PET-OMAD-S (machine-learned potential) predicts that Ag$_3$Ga$_2$Se$_6$Tl (space group I$\bar{4}$, #82) has a mean atomic volume of 25.6 Å3/atom.
DFT (LDA) gives N$_2$OZr$_2$ (space group I4/mmm, #139) (+3% (100) biaxial strain) a mean atomic volume of 17.3 Å3/atom.
DFT-PBEsol predicts that Ca4MgZn3Ge4 (space group Imm2) has a mean atomic volume of 21.3 Å3/atom.
DFT-r2SCAN gives GaGeKO$_4$ (space group I$\bar{4}$, #82) a mean atomic volume of 16.4 Å3/atom.
DFT-PBEsol predicts that Ag$_5$Zn$_3$ (space group P2/m, #10) has a mean atomic volume of 15.6 Å3/atom.
DFT-HSE06 gives Hf$_3$N$_2$Te$_2$Zr (space group P3m1, #156) a mean atomic volume of 17.1 Å3/atom.
DFT-r2SCAN predicts that tetragonal BaO$_2$ has a mean atomic volume of 16.6 Å3/atom. Experimentally, BaO2 (I4/mmm) has a volume of 16.33 Å³/atom (diffraction).
DFT-HSE06 predicts that InGa4AlP6 (space group Pmm2) has a mean atomic volume of 21.2 Å3/atom.
PET-OMat-S (machine-learned potential) gives CoTi$_2$ (space group I4/mmm, #139) (under uniaxial strain of +1.2% in the [110] direction) a mean atomic volume of 14.3 Å3/atom. Measurements on unstrained CoTi2 (Fd-3m) find a volume of 12.70 Å³/atom (diffraction).
DFT-PBEsol predicts that CrCo (space group Pnma) has a mean atomic volume of 10.5 Å3/atom.
DFT-PBEsol gives AgCuHgSnTe$_4$ (space group I$\bar{4}$, #82) (+2.25% (001) biaxial strain) a mean atomic volume of 31.9 Å3/atom.
rigid-ion Morse (force field) gives Zr3SiO8 (space group I-42m) a mean atomic volume of 10.9 Å3/atom.
PET-OMAD-S (machine-learned potential) gives CaO$_2$Zn (space group Pmmn, #59) (+2.4% (001) biaxial strain) a mean atomic volume of 11.9 Å3/atom.
MACE-MPA-0 (machine-learned potential) predicts that AgNiRhRu$_3$ (space group Amm2, #38) has a mean atomic volume of 14.4 Å3/atom.
DFT-PBEsol gives Fe2Pt7 (space group P-62m) a mean atomic volume of 14.5 Å3/atom.
DFT-PBEsol predicts that SrTe$_5$Y$_4$ (space group R$\bar{3}$m, #166) has a mean atomic volume of 29.4 Å3/atom.